Computed values

BeHgZn2S4 in R3m, #160 by BEEF-vdW => shear modulus (Hill average) 27.56 GPa, Young's modulus (Hill average) 72.34 GPa, elastic constant C11 97.62 GPa, elastic constant C12 42.83 GPa, elastic constant C13 40.63 GPa
Ge3SeTe2 in P3m1, #156 by evGW0@r2SCAN => theoretical band gap 0.59 eV
Sc2IrAgAl4 in Amm2, #38, -1.5% biaxial strain in the (010) plane by PBEsol => density of states within about 0.2 eV of the Fermi level 0.469 states/eV per atom, energy relative to the unstrained cell 4.723 meV/atom, mean in-plane stress, positive in tension -2.864 GPa
Mn6Te5S in R3, #146, +0.8% uniaxial strain along [11-20] by HSE06 => mean transverse strain -0.234 %
Ag6Pd2Sn3Sb in Pmm2 by vdW-DF-cx => density of states within about 0.4 eV of the Fermi level 0.431 states/eV per atom
AgCuAl in Imma, #74, on the lattice of PtCuAl by PBEsol => density of states within about 0.2 eV of the Fermi level 0.213 states/eV per atom
ordered NiGe0.5Si0.5 in P4/nmm, #129 by rSCAN => density of states within about 0.2 eV of the Fermi level 0.286 states/eV per atom
LaLi3Al2 in P6/mmm, #191 by vdW-DF-cx => theoretical band gap 0.00 eV
TlCuCdS2 in P2/c, #13 by PET-MAD-S 1.6 (machine-learned potential) (remark: without LO-TO splitting) => highest zone-center phonon frequency 397 cm-1
ZnInGaSe3Te in P1, #1, +1.2% uniaxial strain along [100] by revM06 => theoretical smallest direct gap 3.424 eV
Co2IrAl4 in R-3m, #166 by MACE-MPA-0 (machine-learned potential) => bulk modulus 163 GPa
NpH2 in Fm-3m, +2.4% biaxial strain in the (001) plane by r²SCAN (remark: not the ground state) => net magnetic moment 1.25 μB/atom
ordered Mo0.25W0.75S2 in Imm2, #44, -0.5% uniaxial strain along [100] by rev-vdW-DF2 => volume 17.9 Å³/atom
Nb4MnRu in Pmma by r²SCAN => theoretical band gap 0.00 eV
PbSnCdSe3 in I4mm, #107 by r2SCAN+SOC => density of states within about 0.2 eV of the Fermi level 0.052 states/eV per atom
Ti2V2C3N in R-3m, #166 by vdW-DF2 => density of states within about 0.2 eV of the Fermi level 0.533 states/eV per atom
ZrFe5B2 in Immm, #71, no spin by r²SCAN => volume 10.4 Å³/atom
V4AlB5 in Amm2, #38, at 4.5 GPa by r²SCAN => density of states within about 0.2 eV of the Fermi level 0.438 states/eV per atom
ErPO4 (erbium orthophosphate) in I4_1/amd, #141 by HISS => largest spin moment on one atom 2.966 μB
CaZrSeO6 in P312, #149 by r²SCAN => volume 12.9 Å³/atom
ordered Hf0.75Zr0.25Ru in C2/m, #12 by BLYP => density of states within about 0.4 eV of the Fermi level 0.347 states/eV per atom
Y2Al3Si2 in C2/m, #12, -2.4% biaxial strain in the (100) plane by HSE06 => density of states within about 0.2 eV of the Fermi level 0.252 states/eV per atom
RuNi3 in Pm-3m, on the lattice of RuPd3 by r²SCAN => elastic constant C12 34.70 GPa, elastic constant C44 49.12 GPa, largest spin moment on one atom 2.221 μB, Poisson's ratio (Hill average) 0.204, longitudinal speed of sound in a polycrystal 3.866 km/s, transverse speed of sound in a polycrystal 2.358 km/s
HfTi2SnS8 in P3m1, #156, at 1 GPa by SCAN+rVV10 => mean electron effective mass 1.00 m_e
YPdGa in P-62m, -2.4% biaxial strain in the (0001) plane by r²SCAN => mean in-plane stress, positive in tension -1.671 GPa
C10H10Cl2HgN6O2 in P-1, at 1 GPa by HSE06+D3 => volume 10.5 Å³/atom; vs experimental value: C10H10Cl2HgN6O2 (P-1) at ambient pressure: volume 11.54 Å³/atom (298 K, diffraction)
Co2Zn2CdSn in Amm2 by r²SCAN => density of states within about 0.2 eV of the Fermi level 0.491 states/eV per atom
Cu2GeS3 in Imm2, +1.5% biaxial strain in the (001) plane by r²SCAN => longest distance from Cu to its first shell of neighbours 2.317 Å
KErS2 in P6_3/mmc, #194 by HISS => theoretical band gap 3.67 eV
ZrTaV4 in Cm, #8 by HSE06 => density of states within about 0.4 eV of the Fermi level 0.959 states/eV per atom
SrHg2Ga2 in P4/nmm, +2% biaxial strain in the (110) plane, other dimensions held by PBEsol (remark: doubtful) => density of states within about 0.2 eV of the Fermi level 0.356 states/eV per atom
Sr2In6Sn in P-3m1, #164 by HSE06 => formation energy -0.34 eV/atom